First-principles data

r2SCAN+rVV10 predicts that Mn2Au4Pd3 (C2/m) (remark: not the ground state) has a volume of 15.8 Å³ per atom.

DFT-PBEsol gives a neutral Pt vacancy in a sheet of Ge2PtS2Te2 (35-atom cell) an electron affinity of 5.36 eV.

HSE12s predicts that the (010) surface of Na2Li2NpO5 (Cm) (4.5 Å film) has a calculated band gap of 4.05 eV.

DFT-HSE06 gives Zn6HfSc2(10-10) (P6/mmm) (12.9 Å thick) a density of states within about 0.2 eV of the Fermi level of 0.655 states/eV per atom.

LDA+U predicts that Ag substituting for Cd in Cd2OSe (I-42d) (sublattice concentration 1/16) has a net spin moment of the cell of 0.934 μB and a largest spin moment on one atom of 0.222 μB.

DFT (LDA) gives a nanosheet of TlMoOCl4 (C2) (1-layer) (remark: doubtful) a largest spin moment on one atom of 0.671 μB.

DFT-r2SCAN predicts that Mo substituting for Ti in Ti3Se4 (P6_3/m) (sublattice concentration 1/12) (remark: doubtful: the average over energy may be far from the value at the Fermi level itself, and can even change the other way) has a density of states within about 0.4 eV of the Fermi level of 0.594 states/eV per atom.

DFT-HSE06 gives Cu8Ge(1 0 0) (I4/mmm) (15.3 Å thick) (remark: doubtful: it includes the strain energy of another functional's geometry) a surface energy of 1.38 J/m².

DFT-HSE06 gives the (10-10) surface of Cd2ZnSe3 (P31m) (6.3 Å film) a calculated band gap of 2.88 eV. In the lab, bulk Cd2ZnSe3 (alloy, P63mc) shows a band gap of 1.99 eV (295 K, photoluminescence).

DFT (LDA) predicts that CdAs2(1 0 0) (Pna2_1) (10.3 Å thick) (remark: doubtful: it includes the strain energy of another functional's geometry) has a surface energy of 0.43 J/m².

DFT-r2SCAN predicts that a neutral Rh-on-Ni antisite defect in Ga2NiRhLa (P4/nmm) (30-site supercell) has a density of states within about 0.4 eV of the Fermi level of 0.543 states/eV per atom.

DFT-PBEsol predicts that Mo substituting for Ti in L12 Ir3Ti (sublattice concentration 1/8) has a density of states within about 0.4 eV of the Fermi level of 0.645 states/eV per atom.

DFT-PBEsol gives ZnAu5Sr (I-4m2) a volume of 19.1 Å³ per atom.

MACE-MPA-0+D3(BJ) (machine-learned potential) gives VMgI4 (P2/m) a formation energy of -1.06 eV per atom.

DFT-PBEsol predicts that a neutral missing Ti atom (site 1 of 2) in NbTiC (R3m) (supercell size: 24 atoms, reference: pure elements) has a formation energy of 4.37 eV.

DFT-r2SCAN predicts that Ag4HfMg5(1 1 0) (P4/mmm) (8.9 Å thick) has a mean distance to the nearest neighbour of 2.827 Å, a distance between the film's outermost nuclei of 7.079 Å and a shortest distance between two atoms of 2.758 Å.

DFT-r2SCAN predicts that FeGaCu2S4 (C2) has a density of 4.282 g/cm³, a mean distance to the nearest neighbour of 2.287 Å and a mean distance from Fe to its 4 nearest neighbours of 2.287 Å.

r2SCAN-L predicts that Ta substituting for Ti in CuMoTi (P4/nmm) (sublattice concentration 1/8) (remark: doubtful: it includes the strain energy of another functional's geometry) has a substitution energy of 0.45 eV.

HSE03 predicts that SnPb4STe4(0 1 0) (Cm) (4.6 Å thick) (remark: doubtful: it includes the strain energy of another functional's geometry) has a surface energy of 0.15 J/m².

HSE06+D3(BJ) gives Pb substituting for Cu (site 2 of 2) in SnCu2Cl6 (R3) (sublattice concentration 1/8) a calculated widest gap near the Fermi level of 1.870 eV, a net spin moment of the cell of 1 μB and a largest spin moment on one atom of 0.309 μB.

HISS predicts that the (101) surface of Mg2TaPt3 (P4/mmm) (11.1 Å film) has a density of states within about 0.2 eV of the Fermi level of 0.344 states/eV per atom.

DFT-HSE06 gives a neutral Zr-on-Cu antisite in Zr5CuSb3 (P63/mcm) (36-atom cell, from the pure elements) (remark: doubtful: it includes the strain energy of another functional's geometry) a formation energy of 2.75 eV.

rVV10 gives a neutral missing S atom (site 8 of 8) in SnTiHf2S8 (P3m1) (36-site supercell) a calculated gap between filled and empty levels of 0.000 eV.

MGGAC predicts that a neutral C-on-Ga antisite defect in Ga2Fe2YC (P4/mmm) (24-site supercell) has a spin polarisation near the Fermi level of 3.84 % and a largest spin moment on one atom of 2.055 μB.